First-principles data

The Te$_\text{I}$ defect (site 2 of 2) in K$_{2}$ScTlI$_{6}$ (R3) (substituted fraction x = 1/24) was studied in RS-DDH (remark: doubtful), where its theoretical largest energy gap near the Fermi level equals 2.267 eV.
The Ga$_\text{Zn}$ defect (site 2 of 2) in MgCd$_{2}$Zn$_{2}$O$_{5}$ (Cm) (substituted fraction x = 1/6) was studied in SOGGA11, where its theoretical largest energy gap near the Fermi level equals 0.602 eV and its theoretical energy gap between occupied and unoccupied states equals 0.000 eV.
Within PBEsol, a neutral Li interstitial in CdZn3Sn2O8 (R-3m) (28-atom cell) (remark: doubtful) is found to have a theoretical largest energy gap near the Fermi level of 0.299 eV.
Within DD-r2SCANH, the Na$_\text{Ca}$ defect in Cs$_{2}$Ca$_{2}$PAs (P4mm) (substituted fraction x = 1/8) is found to have a theoretical largest energy gap near the Fermi level of 1.915 eV, a theoretical energy gap between occupied and unoccupied states of 0.494 eV, a net μ$_{spin}$ per cell of 1 μB and a maximum site-projected spin moment of 0.178 μB.
The Ag$_\text{Zn}$ defect in Be$_{2}$ZnTe$_{3}$ (Cc) (substituted fraction x = 1/6) was studied in HSE06, where its theoretical largest energy gap near the Fermi level equals 2.616 eV and its theoretical energy gap between occupied and unoccupied states equals 0.000 eV.
Within HSE06, the neutral V$_\text{Li}$ defect in Li$_{2}$MnI$_{5}$ (Cm) (32-atom host supercell) is found to have a theoretical largest energy gap near the Fermi level of 1.889 eV, a net μ$_{spin}$ per cell of 15 μB and a maximum site-projected spin moment of 4.258 μB.
Cd substituting for Tl in Tl2AlF5 (Cmcm) (1 in 8) was studied in r2SCAN+rVV10, where its theoretical largest energy gap near the Fermi level equals 2.264 eV and its theoretical energy gap between occupied and unoccupied states equals 1.184 eV.
GeSi$_{4}$O$_{10}$ (Cm) was studied in HSE06, where its theoretical largest energy gap near the Fermi level equals 7.017 eV and its theoretical energy gap between occupied and unoccupied states equals 7.017 eV.
Within HSE06, vanadium substituting for Ti (site 1 of 4) in Ti$_{4}$Pt$_{4}$Ge$_{3}$Si (R3m) (substituted fraction x = 1/12) (remark: doubtful) is found to have a theoretical largest energy gap near the Fermi level of 1.118 eV.
MgCdSTe (Pmm2) was studied in DSH, where its theoretical largest energy gap near the Fermi level equals 2.457 eV and its theoretical energy gap between occupied and unoccupied states equals 2.457 eV.
VSbO$_{5}$ (C2/c) was studied in r2SCAN, where its theoretical largest energy gap near the Fermi level equals 2.369 eV and its theoretical energy gap between occupied and unoccupied states equals 2.369 eV.
The neutral V$_\text{S}$ defect (next to 5 Ba and 1 Sn) in Ba$_{3}$SnS$_{4}$ (Pmm2) (32-atom host supercell) was studied in PBE0, where its theoretical largest energy gap near the Fermi level equals 1.069 eV and its theoretical energy gap between occupied and unoccupied states equals 0.773 eV.
The Sr$_\text{Ba}$ defect (site 2 of 2) in Ba$_{2}$Bi$_{2}$O$_{7}$ (Imma) (substituted fraction x = 1/8) was studied in HSE06, where its theoretical largest energy gap near the Fermi level equals 1.531 eV and its theoretical energy gap between occupied and unoccupied states equals 1.531 eV.
CdZnSeTe (R3m) was studied in HISS, where its theoretical largest energy gap near the Fermi level equals 1.091 eV and its theoretical energy gap between occupied and unoccupied states equals 1.091 eV.
Within DD-r2SCANH, the Se$_\text{Sc}$ defect in wolframite-type ScTaO$_{4}$ (P2/c) (substituted fraction x = 1/4) (remark: doubtful) is found to have a theoretical largest energy gap near the Fermi level of 2.817 eV.
Within HSE06, CaIn$_{2}$Te$_{4}$ (Cccm) is found to have a theoretical largest energy gap near the Fermi level of 1.535 eV and a theoretical energy gap between occupied and unoccupied states of 1.535 eV.
Cd substituting for Ag in Rb3KAg2P2 (Pm) (1 in 8) was studied in LDA, where its theoretical largest energy gap near the Fermi level equals 0.891 eV and its theoretical energy gap between occupied and unoccupied states equals 0.000 eV.
Ti substituting for Zr in Hf2Zr2VS10 (C2/m) (1 in 4) was studied in HSE06+D3(BJ), where its theoretical largest energy gap near the Fermi level equals 0.988 eV, its theoretical energy gap between occupied and unoccupied states equals 0.988 eV, its net μ$_{spin}$ per cell equals 2 μB and its maximum site-projected spin moment equals 1.080 μB.
MgLa$_{3}$AlS$_{7}$ (P6$_{3}$) was studied in mBEEF, where its theoretical largest energy gap near the Fermi level equals 2.968 eV and its theoretical energy gap between occupied and unoccupied states equals 2.968 eV.
Ge substituting for Sn in Sn2TiO4 (P42/mbc) (1 in 8) was studied in PBEsol+U, where its theoretical largest energy gap near the Fermi level equals 1.252 eV and its theoretical energy gap between occupied and unoccupied states equals 1.252 eV. In experiments on undoped Sn2TiO4 (P42/mbc), the band gap is 1.5 eV (powder, surface photovoltage spectroscopy).
Within HSE06, W substituting for Ga in chalcopyrite AgGaS2 (I-42d) (1 in 10) is found to have a theoretical largest energy gap near the Fermi level of 1.178 eV, a theoretical energy gap between occupied and unoccupied states of 0.710 eV, a net μ$_{spin}$ per cell of 1 μB and a maximum site-projected spin moment of 0.574 μB. In experiments on undoped AgGaS2 (I-42d), the band gap is 2.7 eV (77 K, photoluminescence excitation).
Within HSE06+D3(BJ), the O$_\text{Cl}$ defect (site 2 of 2) in Cu$_{2}$SnCl$_{6}$ (R3) (substituted fraction x = 1/24) (remark: doubtful) is found to have a theoretical largest energy gap near the Fermi level of 1.735 eV.
The neutral Pb$_\text{Ge}$ defect (site 2 of 3) in γ-PbGe$_{4}$O$_{9}$ (28-atom host supercell) was studied in LDA, where its theoretical largest energy gap near the Fermi level equals 2.717 eV and its theoretical energy gap between occupied and unoccupied states equals 2.717 eV.
The neutral S$_\text{Bi}$ defect in ScBi$_{2}$S$_{4}$Br (C2/m) (48-atom host supercell) was studied in MS2, where its theoretical largest energy gap near the Fermi level equals 0.596 eV and its theoretical energy gap between occupied and unoccupied states equals 0.596 eV.